We ran PBEsol on Ga-site Mn in MAX-phase V2GaC (1 in every 8 substituted) and found that its substitutional energy is 1.31 eV.
We ran PBEsol on orthorhombic PdNi2 in Immm and found that its cell volume per atom is 11.9 A^3/atom.
We ran HISS on tetragonal LaYSc2Zn2In2 in P-4m2 and found that its density of states within about 0.4 eV of the Fermi energy is 0.565 states/eV per atom, its Voigt–Reuss–Hill shear modulus is 33.52 GPa, its Hill-averaged Young's modulus is 85.49 GPa, its maximum zone-centre vibrational frequency of the computational cell is 209.2 cm^-1, its ν_VRH is 0.275 and its longitudinal acoustic velocity (polycrystalline average) is 4.304 km s⁻¹.
When a neutral Pb vacancy (site 3 of 4) in Pb7SnSe8 in P-1 (32-atom cell) is calculated with r2SCAN, the mean outward displacement of first-shell atoms from the defect site is 0.133 Å and the largest displacement of a host atom is 0.305 Å.
We ran LDA on Zn4S2SeTe in P3m1 and found that its theoretical widest gap in the density of states around EF is 0.209 eV and its theoretical HOMO-LUMO gap is 0.209 eV.
We ran PBEsol on monoclinic ordered Ti5Si0.5Ge0.5 in C2/m and found that its formation enthalpy is -0.30 eV atom⁻¹.
We ran r2SCAN on tetragonal Cs2AuMnBr6 in I4/mmm and found that its direction-averaged hole mass mh (harmonic mean) is 0.260 m_0 and its maximum local spin moment is 4.024 μB.
When O-site P (next to 2 Ba and 2 La) in orthorhombic BaLa2O4 in Cmcm (with 12.5% phosphorus) is calculated with HSE06 (remark: doubtful), the net spin magnetic moment per cell is 0.500 μB and the maximum local spin moment is 0.309 μB.
We ran MS2 on Ga3P2As in P63mc and found that its theoretical widest gap in the density of states around EF is 1.397 eV and its theoretical HOMO-LUMO gap is 1.397 eV.
We ran r2SCAN on the (1 0 1) tetragonal Zr4AuAs surface in P4/mcc (film thickness 8.4 Å) and found that its WF is 3.64 eV.
We ran r2SCAN on neutral interstitial H in hexagonal Mg14ZnGa in P-6m2 (48-atom simulation cell) and found that its largest displacement of a host atom is 0.044 Å.
We ran rVV10 on a 2D sheet of monoclinic BiSb3Se4Te2 in Cm (1L) and found that its ionisation energy is 5.75 eV.
When a 2D sheet of monoclinic MnRhCl6 in C2 (2-layer) is calculated with MS-PBEl, the net magnetization is 0.50 Bohr magnetons per atom.
We ran LDA on the (010) surface of TaAu5 in Amm2 (5.6 Å film) (remark: doubtful: the cells may differ in a second way, such as a distortion that only some of them made, so their differences needn't come from the stated change) and found that its density of states within about 0.2 eV of the Fermi energy is 0.528 states/eV per atom.
When Cd substituting for Al in LaNiAl in P21/c (1 in 8) is calculated with r2SCAN, the cell parameter a is 6.018 Å, the lattice constant b is 6.439 Å, the lattice parameter c is 8.289 Å, the average distance from the dopant site to its 3 nearest neighbors is 2.591 Å and the per-atom volume change ΔV/V0 is 1.321 %.
We ran PBEsol on orthorhombic Ba2HgIn in Immm and found that its density of states within about 0.4 eV of the Fermi energy is 0.712 states/eV per atom, its Voigt–Reuss–Hill shear modulus is 15.99 GPa, its Hill-averaged Young's modulus is 40.12 GPa, its ν_VRH is 0.255, its longitudinal acoustic velocity (polycrystalline average) is 2.649 km s⁻¹ and its S-wave velocity of the polycrystalline material is 1.520 km s⁻¹.
When Pd-site Pt in tetragonal ZrPdAl5 in P4/mmm (1 in every 4 substituted) is calculated with PBEsol, the substitutional energy is -0.57 eV.
When Ti-site Y in MoSi2-type Ti2Pd (1 in every 18 substituted) is calculated with r²SCAN+SOC, the density of states within about 0.4 eV of the Fermi energy is 0.728 states/eV per atom.
When hexagonal Sc3Zr3MnSb2 in P-62m is calculated with r2SCAN, the density of states within about 0.4 eV of the Fermi energy is 0.843 states/eV per atom, the spin polarization around the Fermi energy is 33.82 % and the maximum local spin moment is 3.023 μB.
When the (0 0 1) tetragonal CaRu4Sn6 surface in I-42m (film thickness 14.7 Å) is calculated with LDA, the density of states within about 0.2 eV of the Fermi energy is 0.740 states/eV per atom.
When a neutral vacancy on the W sublattice (next to 4 Mo, 4 Ni and 4 W) in tetragonal ordered W1.5Mo1.5Ni in P4mm (32-atom host supercell, chemical potentials taken from the elemental phases) is calculated with optB86b-vdW (remark: doubtful: it includes the strain energy of another functional's geometry), the ΔEf is 2.35 eV.
We ran PBEsol on the (110) surface of WRu2Zn in Fm-3m (4.3 Å film) and found that its density of states within about 0.2 eV of the Fermi energy is 0.901 states/eV per atom.
When the (010) surface of BaWN3 in C2/m (7.7 Å film) is calculated with optB88-vdW, the theoretical E_gap is 0.97 eV.
We ran vdW-DF3-opt1 on Ti-site Sr (site 2 of 2) in D024 TiPt3 (1 in every 12 substituted) (remark: doubtful: it includes the strain energy of another functional's geometry) and found that its substitutional energy is 1.76 eV.
When orthorhombic Ti6AlInO2 in Amm2 is calculated with SevenNet-0 (machine-learned potential), the formation enthalpy is -1.18 eV atom⁻¹.
We ran MACE-MPA-0+D3(BJ) (machine-learned potential) on tetragonal Ba2Sr2SO3 in I4/mmm and found that its cell volume per atom is 22.5 A^3/atom.
When Ag-site Cu in orthorhombic AgS2 in Fmmm (1 in every 10 substituted) is calculated with r²SCAN+D3(BJ), the cell parameter a is 3.678 Å, the lattice constant b is 10.50 Å, the lattice parameter c is 12.71 Å, the average distance from the dopant site to its 4 nearest neighbors is 2.341 Å and the per-atom volume change ΔV/V0 is -0.737 %.
We ran r2SCAN on In-site Zn in L21 HfAu2In (1 in every 8 substituted) and found that its density of states within about 0.4 eV of the Fermi energy is 0.267 states/eV per atom.
When cubic Ti6PdSb in Pm-3 is calculated with r2SCAN, the density of states within about 0.4 eV of the Fermi energy is 1.062 states/eV per atom, the Voigt–Reuss–Hill shear modulus is 66.21 GPa, the Hill-averaged Young's modulus is 170.6 GPa, the C11 is 235.2 GPa, the C12 is 83.67 GPa and the C44 is 60.50 GPa.
When the (0 1 0) orthorhombic ordered In0.5Ga0.5N surface in Pmc21 (film thickness 11.6 Å) is calculated with BEEF-vdW, the theoretical E_gap is 0.54 eV. Measurements on In0.5Ga0.5N (alloy, wurtzite, P63mc) find a band gap of 1.75 eV (film, 295 K, optical absorption).
When the (0 0 1) monoclinic V10Mo surface in C2/m (film thickness 5.6 Å) is calculated with r²SCAN+SOC, the theoretical E_gap is 0.00 eV.
We ran r²SCAN+D3(BJ)-ATM on a neutral P vacancy in Ti6BP2 in P-62m (27-atom cell) and found that its density of states within about 0.4 eV of the Fermi energy is 0.584 states/eV per atom.